DFT results

rhombohedral Al2InScO6 in No. 146 (+1% biaxial strain in the (10-10) plane) was studied in DFT-PBEsol, where its effective mass of electrons equals 0.40 m_0.

Ga4Sb3Bi in Cm was studied in LAK (remark: doubtful: it includes the strain energy of another functional's geometry), where its E_form equals -0.19 eV atom⁻¹.

HfTi3Si4 in Pm (-2% biaxial strain in the (001) plane) was studied in SevenNet-0 (machine-learned potential), where its E_strain equals 8.193 meV per atom and its mean in-plane stress (negative in compression) equals -4.382 GPa.

h-boron nitride (+2% biaxial strain in the (0001) plane) was studied in DFT (LDA) (remark: doubtful), where its hole conductivity effective mass (directional harmonic mean) equals 0.925 m_0.

monoclinic NiPdPt2Ge4 in No. 6 was studied in PET-OMat-S (machine-learned potential), where its mean atomic volume equals 16.0 Å³ per atom.

Within MACE-MPA-0 (machine-learned potential), anti-CdI2-type silver oxide is found to have a mean atomic volume of 14.5 Å³ per atom. Experiment gives Ag2O (Pn-3m) a volume of 17.50 Å³/atom (diffraction).

Within DFT-PBE, monoclinic AlScSi2O7 in No. 5 (+1.5% biaxial strain in the (100) plane) (remark: doubtful) is found to have a hole conductivity effective mass (directional harmonic mean) of 2.815 m_0.

Within HSE06@PBE, Al6P5As in Cm is found to have a theoretical E_gap of 1.16 eV.